{"compound": "Gd3Pt2In3", "space_group": "No. 189", "method": "PBEsol", "average DOS within approximately ±0.2 eV of the Fermi level [states/eV per atom]": 0.616, "spin polarization near EF [%]": -3.57, "highest spin moment of any atom [Bohr magnetons]": 6.801}
{"compound": "La2AlSi", "space_group": "No. 38", "method": "optB88-vdW", "average DOS within approximately ±0.2 eV of the Fermi level [states/eV per atom]": 0.778, "arithmetic mean of the Voigt and Reuss shear moduli [GPa]": 35.14, "Hill-averaged Young's modulus [GPa]": 87.15, "νH": 0.240, "longitudinal acoustic velocity (polycrystalline average) [km/s]": 4.538, "aggregate shear-wave velocity VS [km/s]": 2.655}
{"compound": "MnCrSi2", "space_group": "P21", "method": "PBEsol", "average DOS within approximately ±0.2 eV of the Fermi level [states/eV per atom]": 0.917, "spin polarization near EF [%]": 4.64, "highest spin moment of any atom [Bohr magnetons]": 0.916}
{"compound": "Cd3SnMgSe5", "space_group": "No. 160", "method": "PBEsol", "average DOS within approximately ±0.2 eV of the Fermi level [states/eV per atom]": 0.101}
{"compound": "MnRh", "space_group": "No. 51", "method": "PBEsol+SOC", "remark": "not the ground state; doubtful", "average DOS within approximately ±0.2 eV of the Fermi level [states/eV per atom]": 0.985}
{"compound": "WTi5Al2", "space_group": "No. 115", "method": "PBEsol", "average DOS within approximately ±0.2 eV of the Fermi level [states/eV per atom]": 1.516, "highest spin moment of any atom [Bohr magnetons]": 0.000}
{"compound": "YAgAl", "space_group": "Imm2", "method": "BLYP", "average DOS within approximately ±0.2 eV of the Fermi level [states/eV per atom]": 0.539}
{"compound": "UFe2Si2", "space_group": "No. 139", "method": "PBEsol+SOC", "average DOS within approximately ±0.2 eV of the Fermi level [states/eV per atom]": 1.072, "highest spin moment of any atom [Bohr magnetons]": 0.134, "maximum absolute m_orb over all atomic sites [Bohr magnetons]": 0.158}
{"compound": "AlB2", "space_group": "No. 191", "method": "HSE12s", "average DOS within approximately ±0.2 eV of the Fermi level [states/eV per atom]": 0.107}
{"compound": "SnReS4", "space_group": "No. 12", "system": "at a pressure of 4 GPa", "method": "r2SCAN-L", "average DOS within approximately ±0.2 eV of the Fermi level [states/eV per atom]": 0.521, "spin polarization near EF [%]": 12.87, "highest spin moment of any atom [Bohr magnetons]": 0.576}
{"compound": "SrNiPb2", "space_group": "No. 63", "method": "PBEsol", "average DOS within approximately ±0.2 eV of the Fermi level [states/eV per atom]": 0.613}
{"compound": "Pd3Pb4", "space_group": "No. 12", "system": "in the Pd3Sn4 lattice", "method": "r2SCAN", "average DOS within approximately ±0.2 eV of the Fermi level [states/eV per atom]": 0.396}
{"compound": "Au3Sn", "space_group": "Fm-3m", "method": "r2SCAN", "average DOS within approximately ±0.2 eV of the Fermi level [states/eV per atom]": 0.193, "mean carrier speed at the Fermi energy [10⁵ m/s]": 11.91, "elastic stiffness coefficient c11 [GPa]": 99.75, "elastic stiffness coefficient c12 [GPa]": 113.7, "elastic stiffness coefficient c44 [GPa]": 12.12}
{"compound": "Mo2Cr2C3", "space_group": "No. 12", "system": "[010] axis strained by +1.5%, remaining dimensions unchanged", "method": "OFR2", "average DOS within approximately ±0.2 eV of the Fermi level [states/eV per atom]": 0.716}
{"compound": "Mg3Pt4Al", "space_group": "No. 139", "method": "PBEsol", "average DOS within approximately ±0.2 eV of the Fermi level [states/eV per atom]": 0.199}
{"compound": "I", "space_group": "I4/mmm", "system": "at 6 GPa", "method": "GAM", "average DOS within approximately ±0.2 eV of the Fermi level [states/eV per atom]": 0.464, "mean carrier speed at the Fermi energy [10⁵ m/s]": 12.79}
{"compound": "Mg4CoCu3", "space_group": "P4/mmm", "method": "r2SCAN+SOC", "average DOS within approximately ±0.2 eV of the Fermi level [states/eV per atom]": 0.339, "highest spin moment of any atom [Bohr magnetons]": 1.554, "maximum absolute m_orb over all atomic sites [Bohr magnetons]": 0.069}
{"compound": "Mo3Ag", "space_group": "No. 223", "system": "in the Mo3Ir lattice", "method": "SCAN+rVV10", "average DOS within approximately ±0.2 eV of the Fermi level [states/eV per atom]": 0.707}
{"compound": "TiMo2Si3Ge3", "space_group": "C2", "system": "+2.4% uniaxial strain along [010], other dimensions held", "method": "LDA", "average DOS within approximately ±0.2 eV of the Fermi level [states/eV per atom]": 0.380}
{"compound": "Au2Mn", "space_group": "I4/mmm", "method": "LDA (VWN)", "average DOS within approximately ±0.2 eV of the Fermi level [states/eV per atom]": 0.347, "mean carrier speed at the Fermi energy [10⁵ m/s]": 7.500, "spin polarization near EF [%]": -6.59, "highest spin moment of any atom [Bohr magnetons]": 3.723, "observed": "ordered moment 3 μB (CaC2 type, for Mn)"}
{"compound": "ScZr2Au3Al3", "space_group": "No. 38", "system": "-1% isotropic strain within the (001) plane", "method": "HSE06", "average DOS within approximately ±0.2 eV of the Fermi level [states/eV per atom]": 0.288, "strain energy Es [meV/atom]": 2.619, "average in-plane normal stress (+ tensile, − compressive) [GPa]": -2.338}
{"compound": "RuZn", "space_group": "No. 221", "method": "vdW-DF-cx+SOC", "average DOS within approximately ±0.2 eV of the Fermi level [states/eV per atom]": 1.367, "highest spin moment of any atom [Bohr magnetons]": 0.571, "maximum absolute m_orb over all atomic sites [Bohr magnetons]": 0.054}
{"compound": "Gd3Si2", "space_group": "No. 127", "method": "PBEsol+SOC", "average DOS within approximately ±0.2 eV of the Fermi level [states/eV per atom]": 0.853, "highest spin moment of any atom [Bohr magnetons]": 6.924, "maximum absolute m_orb over all atomic sites [Bohr magnetons]": 0.029}
{"compound": "Zr2TiRh3", "space_group": "Immm", "system": "+3% uniaxial strain along [001]", "method": "r2SCAN", "average DOS within approximately ±0.2 eV of the Fermi level [states/eV per atom]": 0.396, "strain energy Es [meV/atom]": 7.527, "applied uniaxial stress (σ > 0 for tension) [GPa]": 4.896}
{"compound": "SrCaIrPtSn4", "space_group": "No. 38", "system": "-1% isotropic strain within the (001) plane", "method": "HSE06", "average DOS within approximately ±0.2 eV of the Fermi level [states/eV per atom]": 0.297, "strain energy Es [meV/atom]": 2.889, "average in-plane normal stress (+ tensile, − compressive) [GPa]": -2.045}
{"compound": "MnNi5Fe2", "space_group": "No. 139", "system": "-3% isotropic strain within the (001) plane", "method": "PBEsol", "average DOS within approximately ±0.2 eV of the Fermi level [states/eV per atom]": 0.963, "spin polarization near EF [%]": -8.69, "highest spin moment of any atom [Bohr magnetons]": 3.052, "average in-plane normal stress (+ tensile, − compressive) [GPa]": -9.390}
{"compound": "Mo2ZnC", "space_group": "No. 166", "system": "in the Cr2ZnC lattice", "method": "mBEEF", "average DOS within approximately ±0.2 eV of the Fermi level [states/eV per atom]": 0.541, "mean carrier speed at the Fermi energy [10⁵ m/s]": 4.736}
{"compound": "MnGe", "space_group": "P213", "system": "+3% uniaxial strain along [001]", "method": "r2SCAN", "average DOS within approximately ±0.2 eV of the Fermi level [states/eV per atom]": 0.440, "spin polarization near EF [%]": -11.89, "highest spin moment of any atom [Bohr magnetons]": 2.586, "observed": "unstrained MnGe (B20 cubic, P213): ordered moment 1.83 μB (for Mn, 10 K, neutron powder diffraction)"}
{"compound": "WMo2O6", "space_group": "No. 21", "method": "HSE06", "average DOS within approximately ±0.2 eV of the Fermi level [states/eV per atom]": 0.507}
{"compound": "PtZn2Ge", "space_group": "No. 194", "system": "+1.5% isotropic strain within the (0001) plane", "method": "LDA", "average DOS within approximately ±0.2 eV of the Fermi level [states/eV per atom]": 0.173}
{"compound": "UAgSb2", "space_group": "No. 129", "method": "HISS", "average DOS within approximately ±0.2 eV of the Fermi level [states/eV per atom]": 0.338, "spin polarization near EF [%]": 46.28, "highest spin moment of any atom [Bohr magnetons]": 2.139}
{"compound": "Rh3PtCu4", "space_group": "No. 10", "system": "at a pressure of 4 GPa", "method": "r2SCAN", "average DOS within approximately ±0.2 eV of the Fermi level [states/eV per atom]": 0.806}